{"formula": "rhombohedral B5P3Sb2", "sg": "R3m", "case": "on the lattice of B5P3As2", "xc": "DFT (r2SCAN)", "nearest-neighbor distance averaged over all atoms [Å]": 1.927, "average distance from the Sb site to its 4 nearest neighbors [Å]": 2.108}
{"formula": "trigonal MgCdSe2", "sg": "P3m1", "xc": "DFT-PBEsol", "frequency of the lowest Γ-point optical mode (negative values denote imaginary frequencies) [1/cm]": 42.11}
{"formula": "trigonal Pt3TeSe5", "sg": "P3m1", "case": "+3% biaxial strain in the (0001) plane", "xc": "PBE+D3(BJ)", "strain along the (0001) plane normal [%]": -3.680}
{"formula": "tetragonal Zn7S5Se2", "sg": "I-4m2", "xc": "DFT-PBEsol", "theoretical density [g/cc]": 4.590, "nearest-neighbor distance averaged over all atoms [Å]": 2.341, "lattice constant a [Å]": 3.844, "lattice constant c [Å]": 37.99, "average distance from the Zn site to its 4 nearest neighbors [Å]": 2.353}
{"formula": "trigonal In2CS", "sg": "P3m1", "xc": "DFT (LDA)", "atomic volume [Å^3/atom]": 20}
{"formula": "beta-Si3N4", "sg": "P63/m", "case": "+1% biaxial strain in the (0001) plane", "xc": "GFN1-xTB (tight binding)", "atomic volume [Å^3/atom]": 11, "experiment": "unstrained Si3N4 (P63/m): volume 10.39 Å³/atom (200 K, diffraction)"}
{"formula": "triclinic Ge2HfSiN4O2", "sg": "P1", "xc": "RPBE", "calculated minimum direct band gap [eV]": 2.956}
{"formula": "hexagonal WReS4", "sg": "P-6m2", "xc": "rev-vdW-DF2", "DOS within ~0.2 eV of EF [states/eV per atom]": 0.540, "spin polarization ratio near the Fermi energy [%]": 14.71, "largest local magnetic moment (spin contribution) [Bohr magnetons]": 0.407}
{"formula": "trigonal Hf2SSe3", "sg": "P3m1", "xc": "r²SCAN+rVV10", "bulk elastic modulus [GPa]": 36}
{"formula": "monoclinic HfO2", "sg": "P21/c", "xc": "HSE06@PBE", "calculated VBM–CBM gap [eV]": 5.8, "experiment": "band gap 5.8 eV (monoclinic)"}
{"formula": "orthorhombic Co3NiSi8", "sg": "Cmmm", "case": "+1% biaxial strain in the (010) plane", "xc": "PET-OMAD-S (machine-learned potential)", "atomic volume [Å^3/atom]": 13}
{"formula": "monoclinic HfNbSe4", "sg": "C2/m", "xc": "PBE+D3(BJ)", "formation enthalpy [eV/atom]": -1.0}